According to PBEsol, BaSrZrSnO<sub>6</sub> (P4/nmm) has a ΔH<sub>f</sub> of -2.85 eV per atom. According to SCAN, cubic cadmium(II) telluride (under biaxial strain of -2.4% in the (001) plane) has an elastic strain energy of 5.383 meV atom⁻¹ and an average in-plane stress (σ<sub>xx</sub> + σ<sub>yy</sub>)/2 (tensile > 0) of -1.053 GPa. At the PBE level, δ′-LiAl3 (Pm-3m) (+4.5% shear strain between [001] and [110]) (remark: without LO-TO splitting) shows a maximum zone-center phonon frequency (no LO-TO splitting) of 389 cm⁻¹. At the PBEsol level, TaTi3Si3Ge (Pm) (+3.6% shear strain between [100] and [010]) shows a DOS near E<sub>F</sub> (about ±0.2 eV) of 0.596 states/eV per atom, an elastic strain energy of 4.137 meV atom⁻¹ and a σ<sub>shear</sub> of 2.476 GPa. According to PBE+D3(BJ), cubic caesium lead bromide (Pm-3m) (at a pressure of 2 GPa) has a directionally averaged hole effective mass (harmonic mean) of 0.108 m₀. In the lab, CsPbBr3 (Pnma) at ambient pressure shows a hole mass of 0.24 m_e (single crystal, angle-resolved photoelectron spectroscopy). According to PBEsol, 15R-zinc monosulfide (uniaxial [11-20] strain of -1.2%) has a directionally averaged hole effective mass (harmonic mean) of 0.437 m₀, an elastic strain energy of 0.918 meV atom⁻¹ and a uniaxial stress σ (positive in tension) of -1.143 GPa. In experiments on unstrained ZnS (phase not stated), the hole mass is 0.59 m_e. At the BLYP level, corundum-type diindium trisulfide (under biaxial strain of +0.8% in the (0001) plane) shows an elastic strain energy of 1.169 meV atom⁻¹ and an average in-plane stress (σ<sub>xx</sub> + σ<sub>yy</sub>)/2 (tensile > 0) of 0.922 GPa. According to r²SCAN, SnSi<sub>4</sub>Ge<sub>5</sub> (I-4m2) has an average electron effective mass of 0.29 m₀. At the PBE level, Cd<sub>2</sub>HgS<sub>2</sub>Se (Imm2) (remark: doubtful: the gap is so narrow that the bands may be inverted) shows a directionally averaged hole effective mass (harmonic mean) of 0.112 m₀. At the vdW-DF-cx level, Sc<sub>2</sub>GeSiO<sub>7</sub> (Cm) shows a theoretical minimum direct band gap of 4.646 eV. According to PBEsol, W<sub>2</sub>TiReS<sub>8</sub> (P3m1) (uniaxial [11-20] strain of +1%) (remark: doubtful) has a DOS near E<sub>F</sub> (about ±0.4 eV) of 0.305 states/eV per atom and a largest local spin magnetic moment μ<sub>spin</sub> of 0.000 Bohr magnetons. According to PBE, B2 osmium monosilicide has an atomic volume of 12.9 Å³ per atom. Experiment gives OsSi (P213) a volume of 13.22 Å³/atom (diffraction). At the PBE0 level, wurtzite boron monophosphide (under biaxial strain of +1% in the (0001) plane) shows a theoretical VBM–CBM gap of 2.62 eV. As measured, unstrained BP (zinc blende, F-43m) has a band gap of 2.0 eV. At the PET-OMat-S (machine-learned potential) level, In<sub>4</sub>AlNP<sub>4</sub> (R3m) shows a lowest optical-branch frequency at the BZ center (negative for an imaginary mode) of -84.27 cm⁻¹. At the PBE level, TiSe<sub>2</sub>O<sub>6</sub> (P2<sub>1</sub>/c) shows an a-axis lattice constant of 4.894 Å, a unit-cell edge length b of 8.471 Å, a lattice constant c of 7.119 Å, a density of 3.683 g/cm^3, a mean nearest-neighbour (NN) spacing of 1.746 Å and a lattice angle β of the conventional cell of 112.7 deg. As measured, TiSe2O6 (P21/c) has a = 4.741, b = 8.255, c = 6.755 Å (crystal structure determination, on the paper's own axes). At the r2SCAN+D3(BJ) level, H<sub>12</sub>CuGeN<sub>2</sub>O<sub>6</sub> (P-1) shows an average electron effective mass of 3.32 m₀.